Calculations on orthorhombic Li-Ga compound LiGa₂(011) [Imma] with r2SCAN yield an electron work function of 3.8 eV.

With r2SCAN, we obtain for MnCoSi3 [Pbcn] a K_0 of 199 GPa.

Calculations on the (1-13) surface of YBi5Ti3MoO18 [P1] with r2SCAN yield a γ_surf of 0.8 J/m².

As measured, SmN (Fm-3m) has an optical gap of 1.3 eV (give or take 0.1, at an unstated temperature, by optical reflection and transmission, on a polycrystalline film). With HSE06, we obtain for hexagonal samarium nitride (SmN) [P6₃mc] (remark: 4f levels left out) a calculated energy band gap of 1.8 eV.

Calculations on tetragonal actinium lead selenide Ac₂PbSe [I4₁/amd] with r²SCAN+rVV10 yield a volume of 36 Å^3/atom.

Calculations on orthorhombic BaHgGeTe₄ [Ama2] with r2SCAN yield a volume of 38 Å^3/atom.

With r2SCAN, we obtain for tetragonal Sc-Mn-Co-Al compound ScMnCo₄Al₂ [I4₁/amd] a maximum local magnetic moment of 3.18 μB, a net magnetization of 0.00 T, an abs(P(E_F)) of 0.00 % and an energy advantage of parallel spin alignment over the best alternative arrangement of -9 meV per magnetic atom.

Calculations on ErInO3 [R3c] with r2SCAN (remark: 4f moments left out) yield a magnetization M of 0.0 Bohr magnetons per atom.

Calculations on orthorhombic tantalum tungsten molybdenum boride Ta₅W₂Mo₂B₂ [Cmmm] (spin-orbit: if heavy) with the bands' velocities (r²SCAN, with PBEsol's spin-orbit correction) yield a r2SCAN plasma energy including any spin-orbit correction of 5.32 eV.

Calculations on orthorhombic Ni₂TaBO₆ [Pnma] (temperature: 300) with r²SCAN+U yield a relative weight of four-phonon processes in the scattering of heat-conducting phonons at 300 K (r2SCAN+U Boltzmann transport) of 3.1 % and a thermal-conductivity-weighted median phonon mean free path Λ_50 at 300 K (Boltzmann transport, r2SCAN with Hubbard U) of 82.7 nm.

Calculations on orthorhombic hafnium rhenium hydride Hf₂ReH(112) [Immm] with r²SCAN+rVV10 yield a γ_surf of 1.6 J/m².

With Boltzmann equation in r²SCAN+rVV10, we obtain for orthorhombic zinc antimonide ZnSb₂ [Pna2₁] a proportion of κ_L due to wave-like phonon tunnelling at 300 K (Boltzmann equation, r2SCAN) of 0.81 %, a max-to-min anisotropy ratio of the phonon thermal conductivity at 300 K from r²SCAN BTE calculations of 1.27, a lattice thermal conductivity along the least conductive direction at 300 K (BTE, r2SCAN) of 6.02 W/m-K, a mean relative phonon linewidth at 300 K (BTE, r2SCAN) of 0.86 % and an average lattice thermal conductivity at 300 K from the Boltzmann transport equation with r2SCAN of 6.89 W/m-K.

Calculations on tetragonal Si₂BP(213) [I4̄2d] with r2SCAN (remark: may be polar) yield a γ_surf of 1.9 J/m².

With r2SCAN, we obtain for tetragonal lanthanum iron carbide LaFeC [P4₂/mmc] a magnetization M of 0.0 Bohr magnetons per atom.

Calculations on hexagonal platinum niobium oxide PtNbO₂ [P6̄m2] with r2SCAN yield a K_0 of 245 GPa.

Calculations on rhombohedral ordered ZnGa₀.₅Al₀.₅ [R3̄m] with r²SCAN+rVV10 yield a ΔH_f of 0.1 eV atom⁻¹.